Calculated properties

Task: estimate the DFT-r2SCAN result for YCo₂Cu [R-3m, #166].
Answer: volumetric mass density 7.55 g/cc, cohesive energy 4.51 eV atom⁻¹ and density of states at the Fermi level 0.49 per eV per atom

Q: What does PBEsol+DMFT at 600 K with a fixed double counting give for NiPd₆Ga [P4/mmm, #123] (double counting: fixed, bands: pbesol, kelvin: 600)?
A: The magnetic-ion contribution to the states at the poorer edge of the DMFT gap (0 if there is no gap or a wide band sets it) is 0.00 %.

Task: estimate the r²SCAN+U result for InWO₄ [Cmmm, #65].
Answer: stabilisation energy of spiral magnetic order with respect to the lowest-energy collinear order 0.0 meV per magnetic atom, angular deviation δθ from collinearity for the nearest twisted spin pair in the magnetic spiral 0.00 degrees and spin-spiral twist rate q 0 ° per nm

Task: estimate the DFT-r2SCAN result for Ba2SnMo2N4 [Immm].
Answer: maximum magnetic moment on an individual atom 0.17 μB, saturation magnetization 0.00 T, magnitude of the spin polarisation P at the Fermi energy 0.00 % and energy of the lowest non-ferromagnetic order relative to the ferromagnetic state -14 meV per magnetic atom

Q: What does r²SCAN+rVV10 give for BaIn₂BiSb [Pm, #6]?
A: The elastic shear modulus is 21 GPa and the E is 53 GPa.

Task: estimate the diffusion Monte Carlo on cohesion (with LDA's fixed nodes, against r²SCAN) result for SbO₂F [P2₁/c, #14].
Answer: DMC correction to the cohesive energy 0.11 eV atom⁻¹

Task: estimate the DFT-r2SCAN result for Mg5SiSb2 [I-4m2].
Answer: atomic volume 26.2 Å³/atom

Task: estimate the r²SCAN+U result for Rb₁₄Fe₁₇O₃₂ [R32, #155].
Answer: atomic volume 17.0 Å³/atom

Q: What does r²SCAN+rVV10 give for ScAlTe₃ [Pnma, #62] (non-spin-polarized)?
A: The atomic volume is 32.0 Å³/atom.

Q: What does DFT-r2SCAN give for ZnGa₂SiO₆ [P4/nmm, #129]?
A: The volumetric mass density is 4.25 g/cc, the ΔE vs. competing phases is 224 meV/atom and the cohesive energy is 4.98 eV atom⁻¹.

Task: estimate the r²SCAN+rVV10 result for NbPTe₃Se [P1, #1].
Answer: atomic volume 28.6 Å³/atom

Task: estimate the DFT-r2SCAN result for CsSc₃In₃(NO₂)F₂₀ [P-1, #2].
Answer: atomic volume 15.7 Å³/atom

Q: What does DFT-r2SCAN give for NbWS₄ [P-6m2, #187]?
A: The atomic volume is 19.8 Å³/atom.

Task: estimate the DFT-HSE06 result for Al₅C₃N [P6₃mc, #186].
Answer: calculated energy band gap 1.62 eV
As measured, Al5C3N (alloy, P63/mmc) has a band gap of 2.2 eV.

Q: What does DFT-r2SCAN give for SrTaSO₇ [P1, #1]?
A: The atomic volume is 13.8 Å³/atom.

Task: estimate the DFT-r2SCAN result for MnSiN2 [Pna21].
Answer: volumetric mass density 4.31 g/cc, ΔE vs. competing phases 7 meV/atom and cohesive energy 5.41 eV atom⁻¹
In experiments on it, the density is 4.22 g/cm³ (β-NaFeO2 type, directly measured, not X-ray).